First-principles data

1. cubic GaAl6BN8 (space group F-43m, no. 216): DFT-PBEsol shear modulus (Hill average) 123.8 GPa, Young's modulus (Hill average) 310.6 GPa, elastic constant C11 308.4 GPa, elastic constant C12 162.7 GPa, elastic constant C44 176.5 GPa
2. trigonal silicon phosphide (space group P-3m1, no. 164), under biaxial strain of +2% in the (0001) plane: MGGAC theoretical band gap 0.94 eV [observed: unstrained SiP (Cmc21): band gap = 1.71 eV]
3. trigonal AuSnSb (space group P3m1, no. 156), under 1.5 GPa pressure: DFT-HSE06 density of states within about 0.2 eV of the Fermi level 0.374 states/eV per atom, mean Fermi velocity 12.91 10⁵ m/s
4. orthorhombic MoAu (space group Pmmn, no. 59), in the unit cell of TaAu: DFT-HSE06 (remark: doubtful) mean Fermi velocity 4.567 10⁵ m/s
5. orthorhombic V5Ni (space group Cmmm, no. 65), under 3 GPa pressure: DFT-r2SCAN longest distance from Ni to its first shell of neighbours 2.983 Å, change in volume -1.426 %
6. rhombohedral TiAlO3 (space group R-3, no. 148), in the unit cell of TiRuO3: DFT-PBEsol density of states within about 0.2 eV of the Fermi level 0.422 states/eV per atom, spin polarisation near the Fermi level 99.71 %, largest spin moment on one atom 0.716 μB
7. rhombohedral Y2ScAlO6 (space group R-3, no. 148): DFT-r2SCAN (remark: without LO-TO splitting) top optical phonon 730 cm⁻¹
8. monoclinic HgYOSe (space group C2, no. 5): DFT-PBEsol mean electronic relative permittivity 8.328, long-wavelength refractive index (mean over directions) 2.886
9. La2Ni3Ge (space group P-6m2), -0.5% biaxial strain in the (0001) plane: DFT-HSE06 (remark: without LO-TO splitting) top optical phonon 234 cm⁻¹
10. wurtzite boron arsenide (space group P63mc, no. 186): DFT-PBEsol theoretical smallest direct gap 2.138 eV [observed: BAs (F-43m): smallest direct gap = 4.12 eV (298 K, ellipsometry)]
11. tetragonal CrCo5 (space group P4/mmm, no. 123): DFT-r2SCAN density of states within about 0.2 eV of the Fermi level 0.819 states/eV per atom, spin polarisation near the Fermi level -24.88 %, largest spin moment on one atom 1.917 μB
12. tetragonal Rb2KTcO4 (space group I-4, no. 82), under 2.5 GPa pressure: DFT-r2SCAN lowest optical phonon at the zone centre (negative if imaginary) 69.77 cm⁻¹, mean electronic relative permittivity 3.186, long-wavelength refractive index (mean over directions) 1.785